Crystal; Space group; System; Theory; Formation energy from the elements [eV/atom]; experiment
Zn7(CN2)6(OH)F; Cm, no. 8; -; r2SCAN+rVV10; -0.4; -
cesium vanadium selenide CsVSe2; C2/c, no. 15; -; r²SCAN; -1.2; -
gallium selenide GaSe; R-3m, no. 166; -; HSE06; -0.6; GaSe (phase not stated): formation enthalpy = -145 kJ/mol (single crystal, 298.15 K, combustion and synthesis calorimetry)
ZnCN2; P42/mmc, no. 131; -; r2SCAN+rVV10; -0.1; -
Na3MgP; P4/nmm; -; r²SCAN; -0.4; -
bismuth copper telluride BiCuTe2; Pnma, no. 62; -; HSE06+D3; -0.1; BiCuTe2 (phase not stated): formation enthalpy = -61.3 kJ/mol (298 K, EMF)
Be5Te4S; I-4, no. 82; -; r²SCAN; -0.6; -
aluminum oxide Al2O3; Cm, no. 8; -; r²SCAN; -3.3; Al2O3 (phase not stated): formation enthalpy = -1676 kJ/mol (298.15 K)
Pt2Ga2Al; P-3m1; -; r²SCAN; -0.8; -
Sm2O3; Ia-3; -; r²SCAN; -3.7; formation enthalpy = -1830 kJ/mol (C-type cubic (bixbyite), 298 K)
MgCuSn; F-43m; -; r²SCAN; -0.2; -
intermetallic HfNb2Cu; C2/m, no. 12; non-spin-polarized; r²SCAN; -0.1; -
Bi7Te; Pnnm; -; r2SCAN+rVV10; 0.0; -
LaOSe; P21/c, no. 14; -; r²SCAN; -2.8; -
intermetallic NaSnBi3; R3m, no. 160; -; r2SCAN+rVV10; -0.1; -
rutile TiO2; P42/mnm, no. 136; -; HSE06+D3; -3.2; formation enthalpy = -945 kJ/mol, or -3.26 eV/atom (rutile, 298.15 K)
ZnAlAsSe; P3m1, no. 156; -; r²SCAN; -0.7; -
manganese ruthenium nitride Mn2Ru4N; P-3m1, no. 164; -; r²SCAN; -0.2; -
scandium tantalum boride Sc3TaB6; Amm2, no. 38; -; r²SCAN; -0.8; -
iridium oxide IrO2; P42/mnm, no. 136; -; r²SCAN; -0.9; formation enthalpy = -57.7 kcal/mol (TiO2 type, 298 K)
alpha-LiAlO2; R-3m, no. 166; -; r²SCAN; -3.0; LiAlO2 (P41212): formation enthalpy = -1190 kJ/mol (298 K, Kubaschewski's thermochemical tables)
zinc-blende MgSe; F-43m; -; r²SCAN; -1.5; MgSe (phase not stated): formation enthalpy = -65.2 kcal/mol (298 K)
cadmium iridium selenide CdIr2Se4; Fd-3m, no. 227; -; r²SCAN; -0.5; -
titanium tin oxide Ti2SnO6; P-31m, no. 162; -; HSE06; -2.6; -